{"compound": "ordered Rb0.5Cs0.25K0.25AgTe", "space_group": "C2/m, #12", "method": "DFT (PBEsol)", "softest optical mode frequency at q = 0 (negative if unstable) [cm⁻¹]": 31.54}
{"compound": "ordered K0.5Na0.5MgAs", "space_group": "P4mm, #99", "method": "hybrid DFT (HSE06)", "atomic volume [Å³/atom]": 25.2}
{"compound": "Al4Ni5Si", "space_group": "P4/mmm, #123", "method": "hybrid DFT (HSE06)", "E_form [eV per atom]": -0.67}
{"compound": "ordered Sr2MgSb1.5As0.5", "space_group": "Cm, #8", "method": "DFT (PBEsol)", "remark": "doubtful", "static εr": 16.1}
{"compound": "Zn2GaAl", "space_group": "C2/m", "system": "at 16 GPa", "method": "MACE-MPA-0 (machine-learned potential)", "remark": "without LO-TO splitting", "maximum zone-center phonon frequency (no LO-TO splitting) [cm⁻¹]": 343}
{"compound": "Al6P3As2Sb", "space_group": "P-4m2, #115", "method": "DFT (PBEsol)", "directionally averaged hole effective mass (harmonic mean) [mₑ]": 0.370, "VRH shear modulus G [GPa]": 39.88, "Young's modulus (Voigt–Reuss–Hill average) [GPa]": 101.7, "second-order elastic constant C11 [GPa]": 137.4, "second-order elastic constant C12 [GPa]": 32.05}
{"compound": "sphalerite ZnTe", "method": "PET-OMat-S (machine-learned potential)", "remark": "without LO-TO splitting", "maximum zone-center phonon frequency (no LO-TO splitting) [cm⁻¹]": 166, "lab value": "highest zone-centre phonon 177 cm⁻¹ (zinc blende, single crystal, 300 K, off-resonance Raman)"}
{"compound": "Sr2Ca2Sb2S", "space_group": "I4/mmm", "system": "on the lattice of Sr2Ca2Bi2S", "method": "DFT-LDA", "softest optical mode frequency at q = 0 (negative if unstable) [cm⁻¹]": 46.25}
{"compound": "Al3Fe2Ca", "space_group": "P4/mmm, #123", "method": "DFT (r2SCAN)", "calculated density [g/cm3]": 3.960, "average nearest-neighbor distance [Å]": 2.661, "a [Å]": 3.107, "cell parameter along the c axis [Å]": 10.11, "average nearest-neighbor distance at the 8-coordinate Fe site [Å]": 2.575}
{"compound": "Li2B", "space_group": "R-3m, #166", "system": "keeping the Mg2B lattice", "method": "DFT (r2SCAN)", "electron-phonon resistivity at 300 K [uOhm cm]": 12.7}
{"compound": "AlGaCdSSe3", "space_group": "P1, #1", "system": "(001) plane strained biaxially by +2%", "method": "hybrid DFT (HSE06)", "calculated lowest direct bandgap [eV]": 2.829, "strain energy per atom [meV per atom]": 2.706, "direction-averaged in-plane stress σip (positive for tension) [GPa]": 0.833}
{"compound": "TiCl2", "space_group": "R3m, #160", "method": "HSE06+D3", "calculated band-gap energy [eV]": 1.32}
{"compound": "GaW2C", "space_group": "R3m, #160", "method": "DFT (PBEsol)", "atomic volume [Å³/atom]": 12.9}
{"compound": "B2NAs", "space_group": "P-4m2, #115", "system": "uniaxial [001] strain of -1.6%", "method": "DFT (PBEsol)", "remark": "without LO-TO splitting", "maximum zone-center phonon frequency (no LO-TO splitting) [cm⁻¹]": 843}
{"compound": "ordered Mg0.5Cd0.5Cu", "space_group": "Fm-3m, #225", "method": "DFT (r2SCAN)", "calculated density [g/cm3]": 7.162, "average nearest-neighbor distance [Å]": 2.708, "a [Å]": 6.255, "average nearest-neighbor distance at the 12-coordinate Cd site [Å]": 2.848}
{"compound": "PtCoMoTa", "space_group": "P-1, #2", "method": "DFT (PBEsol)", "a [Å]": 3.804, "length of lattice vector b [Å]": 3.827, "cell parameter along the c axis [Å]": 3.921, "calculated density [g/cm3]": 15.44, "average nearest-neighbor distance [Å]": 2.696, "average distance between Mo and its 12 nearest neighbours [Å]": 2.723}
{"compound": "Al4N3Sb", "space_group": "Pmm2", "method": "PBEsol+D3(BJ)", "atomic volume [Å³/atom]": 13.1}
{"compound": "Al3InN3Sb", "space_group": "Pm, #6", "method": "DFT (PBEsol)", "softest optical mode frequency at q = 0 (negative if unstable) [cm⁻¹]": 78.42}
{"compound": "Co2C", "space_group": "Pnnm, #58", "system": "(001) plane strained biaxially by -2.25%", "method": "WC", "atomic volume [Å³/atom]": 8.7, "lab value": "unstrained Co2C (Pnnm): volume 9.38 Å³/atom (diffraction)"}
{"compound": "Co2ZrGe2", "space_group": "I4/mmm", "system": "+1.6% biaxial strain in the (110) plane, other dimensions held", "method": "DFT (r2SCAN)", "remark": "without LO-TO splitting", "maximum zone-center phonon frequency (no LO-TO splitting) [cm⁻¹]": 319}
{"compound": "Al4In2P3Sb3", "space_group": "P3m1, #156", "method": "PET-OMAD-S (machine-learned potential)", "remark": "without LO-TO splitting", "maximum zone-center phonon frequency (no LO-TO splitting) [cm⁻¹]": 425}
{"compound": "AlBa3O4F", "space_group": "I4/mcm, #140", "method": "DFT (r2SCAN)", "static εr": 21.5}
{"compound": "Mg3Te2S", "space_group": "Cc, #9", "method": "DFT (r2SCAN)", "atomic volume [Å³/atom]": 29.6}
{"compound": "Cd2GeSe4", "space_group": "I-42m, #121", "system": "(001) plane strained biaxially by +2.4%", "method": "DFT (r2SCAN)", "static εr": 9.8}
{"compound": "Be2Zn3Se4Te", "space_group": "Imm2", "method": "PET-MAD-S 1.6+D3(BJ) (machine-learned potential)", "VRH shear modulus G [GPa]": 36.56, "Young's modulus (Voigt–Reuss–Hill average) [GPa]": 92.39, "Poisson's ratio (Voigt–Reuss–Hill average)": 0.264, "polycrystalline longitudinal sound velocity [km/s]": 4.695, "transverse elastic wave velocity in the polycrystal [km/s]": 2.661, "θD^el [K]": 318.5}
{"compound": "Cs2MgH4", "space_group": "I4/mmm", "system": "-1.6% uniaxial strain along [100]", "method": "DFT-LDA", "atomic volume [Å³/atom]": 17.5, "lab value": "unstrained Cs2MgH4 (Pnma): volume 23.59 Å³/atom (diffraction)"}
{"compound": "SnCd3SeTe3", "space_group": "R3m, #160", "method": "r2SCAN+D3(BJ)", "E_form [eV per atom]": -0.40}
{"compound": "Al2MnTe4", "space_group": "I-42m, #121", "method": "PET-OMat-S (machine-learned potential)", "atomic volume [Å³/atom]": 32.2}
{"compound": "Ag3Li5", "space_group": "Cmmm, #65", "method": "MVS", "DOS near EF (about ±0.2 eV) [states/eV per atom]": 0.334}
{"compound": "ordered Sb2Te2Se0.5S0.5", "space_group": "P2/m, #10", "method": "r2SCAN+D3(BJ)", "E_form [eV per atom]": -0.20}
{"compound": "Hf2CO", "space_group": "P4/nmm", "system": "on the lattice of Hf2CN", "method": "DFT (PBEsol)", "DOS near EF (about ±0.2 eV) [states/eV per atom]": 0.333}
{"compound": "CaZn5S4Se2", "space_group": "P3m1", "method": "hybrid DFT (HSE06)", "electron effective mass [mₑ]": 0.21}